Computed values

Pt3Pd3GeSi2 (Amm2, No. 38) was studied in PBEsol, where its a equals 3.488 angstrom, its lattice parameter b equals 11.31 angstrom, its cell parameter along the c axis equals 6.592 angstrom, its calculated density equals 13.20 g/cc, its average distance from each atom to its closest neighbor equals 2.458 angstrom and its shortest Pd–X distance (X in the first shell) equals 2.383 angstrom.
BaSrTi2O6 (Pmm2, No. 25) ([001] axis strained uniaxially by +2.4%) was studied in r²SCAN, where its a equals 3.913 angstrom, its lattice parameter b equals 5.625 angstrom, its cell parameter along the c axis equals 5.761 angstrom, its calculated density equals 5.457 g/cc, its average distance from each atom to its closest neighbor equals 2.063 angstrom and its shortest O–X distance (X in the first shell) equals 1.865 angstrom.
TiVC2 (R-3m, No. 166) was studied in r²SCAN, where its a equals 2.992 angstrom, its cell parameter along the c axis equals 14.70 angstrom, its calculated density equals 5.370 g/cc and its average distance from each atom to its closest neighbor equals 2.105 angstrom.
Within r²SCAN, rock salt GeSe is found to have an a of 5.617 angstrom, a calculated density of 5.683 g/cc, an average distance from each atom to its closest neighbor of 2.808 angstrom, a shortest Se–X distance (X in the first shell) of 2.808 angstrom and a longest center-to-vertex distance in the Se coordination polyhedron of 2.808 angstrom. Experiment gives GeSe (Fm-3m) a = 5.73 Å (high-temperature cubic B1). Experiment gives GeSe (Pnma) a density of 5.6 g/cm³.
Within PBE, Ca3Mn2O7 (Cmcm) is found to have an a of 19.16 angstrom, a lattice parameter b of 5.391 angstrom, a cell parameter along the c axis of 5.290 angstrom, a calculated density of 4.158 g/cc, an average distance from each atom to its closest neighbor of 2.005 angstrom and a shortest Ca–X distance (X in the first shell) of 2.296 angstrom. Experiment gives Ca3Mn2O7 (Cmcm) a = 19.37, b = 5.27, c = 5.27 Å (diffraction, on the paper's own axes).
Zn4ZrSb2As2 (P4/mmm, No. 123) (-3% (001) biaxial strain) was studied in PBEsol, where its a equals 3.817 angstrom, its cell parameter along the c axis equals 12.93 angstrom, its calculated density equals 6.578 g/cc, its average distance from each atom to its closest neighbor equals 2.625 angstrom, its shortest Zn–X distance (X in the first shell) equals 2.594 angstrom and its longest center-to-vertex distance in the Zn coordination polyhedron equals 2.699 angstrom.
Within PBEsol, LiLa4AuO8 (Cmmm, No. 65) ([001] axis strained uniaxially by +1.5%) is found to have an a of 5.698 angstrom, a lattice parameter b of 12.32 angstrom, a cell parameter along the c axis of 5.800 angstrom, a calculated density of 7.237 g/cc, an average distance from each atom to its closest neighbor of 2.225 angstrom and a shortest Au–X distance (X in the first shell) of 2.013 angstrom. In the lab, LiLa4AuO8 (Cmmm) shows a = 5.762, b = 12.466, c = 5.768 Å (diffraction, on the paper's own axes).
HfZr3O8 (R-3m, No. 166) was studied in PBEsol, where its a equals 3.577 angstrom, its cell parameter along the c axis equals 35.05 angstrom, its calculated density equals 7.441 g/cc and its average distance from each atom to its closest neighbor equals 2.187 angstrom.